optPBE-vdW run on cubic CO (carbon monoxide) (Fm-3m, #225) finished: mean atomic volume = 8.1 Å^3/atom
r2SCAN run on CrBiTe2 (R-3m) finished: mean atomic volume = 30.1 Å^3/atom
PET-OMat-S (machine-learned potential) run on trigonal SnPtHf6 (P-3, #147) finished: mean atomic volume = 20.8 Å^3/atom
PET-OMat-S (machine-learned potential) run on SrTaH7 (P21/m) finished: mean atomic volume = 9.9 Å^3/atom
r2SCAN run on monoclinic P2O5 (phosphorus pentoxide) (C2/c, #15) finished: mean atomic volume = 10.3 Å^3/atom [experiment: P2O5 (Pnma): volume = 11.69 Å³/atom (diffraction)]
HSE06 run on tetragonal In6BaSi2 (P4/mmm, #123) finished: mean atomic volume = 26.1 Å^3/atom
r2SCAN run on tetragonal ZnTiSc2N (P4/mmm, #123), -1.5% uniaxial strain along [001] finished: mean atomic volume = 15.7 Å^3/atom
r2SCAN+D3(BJ) run on monoclinic SnBr2I2 (C2/c, #15) finished: mean atomic volume = 41.4 Å^3/atom
PBEsol run on rhombohedral Cu2NiBa (R3m, #160), +2% biaxial strain in the (0001) plane finished: mean atomic volume = 20.5 Å^3/atom
r2SCAN run on rhombohedral Sn3CdS3Te (R3m, #160) finished: mean atomic volume = 32.1 Å^3/atom
SevenNet-l3i5 (machine-learned potential) run on trigonal YGeTaO6 (P-31c, #163) finished: mean atomic volume = 12.5 Å^3/atom
PET-MAD-S 1.6 (machine-learned potential) run on tetragonal NaKPo (P4/nmm, #129) finished: mean atomic volume = 36.7 Å^3/atom
PBEsol run on tetragonal ordered Mo0.125W0.875 (P4/mmm, #123) finished: mean atomic volume = 15.7 Å^3/atom
PET-OMAD-S (machine-learned potential) run on Sr3Ga2As4 (C2/m), +0.5% uniaxial strain along [010] finished: mean atomic volume = 25.7 Å^3/atom
PBEsol run on rhombohedral Ni4VMg3 (R-3m, #166), -0.8% uniaxial strain along [11-20] finished: mean atomic volume = 13.1 Å^3/atom
PBEsol run on orthorhombic ordered Nb2WSi1.5Ge0.5 (Imma, #74) finished: mean atomic volume = 15.3 Å^3/atom